DFT results

At the rev-vdW-DF2 level, TiPt2S6 in P-31m shows an energy of formation of -0.7 eV/atom.
According to PBEsol+DMFT, Pt4CoNi in P4/nmm (shear strain of +3% between the [110] and [001] directions) has a calculated band gap of 0.0 eV.
At the GGA-PBEsol level, GaBiTe in Pnma shows a calculated band gap of 0.3 eV.
At the GGA-PBE level, Zr2Mn3Sb4 in P2/m shows a lattice constant a of 8.964 Å, a lattice constant b of 3.954 Å, a lattice constant c of 10.88 Å and a β of the conventional cell of 90.40 °.
At the HSE level, Ta8Ru3Zn in P4/mmm shows an elastic constant C33 of 328.2 GPa, an elastic constant C44 of 120.7 GPa and a Poisson's ratio (Hill average) of 0.349.
At the SevenNet-0 (machine-learned potential) level, EuMgAl3 in I-4m2 shows a bulk modulus of 47 GPa.
According to GGA-PBEsol, Pd3In7 in Im-3m (+1.2% uniaxial strain along [001]) (remark: doubtful) has a density of states within about 0.4 eV of the Fermi level of 0.288 states/eV per atom.
At the HSE06+D3 level, N in Immm (under 3 GPa pressure) shows a calculated smallest direct gap of 9.311 eV and a hole mass (harmonic mean over directions) of 3.525 m_e. As measured, N2 (Pa-3) has an optical gap of 8.5 eV (film, 6 K, VUV absorption).
At the PET-OMAD-S (machine-learned potential) level, ZnPb4S3Se2 in I4/mmm shows a volume of 26 Å³/atom.
According to r²SCAN, Rh2GaAs in Pmc21 has a density of states within about 0.2 eV of the Fermi level of 0.450 states/eV per atom.
According to r²SCAN, PbSn2HgTe4 in Imma (Imma chemical order, 62% hetero-pairs) has an energy of formation of -0.3 eV/atom.
At the r²SCAN+SOC level, Rh4Zn3P in I4/mmm shows a volume of 13 Å³/atom.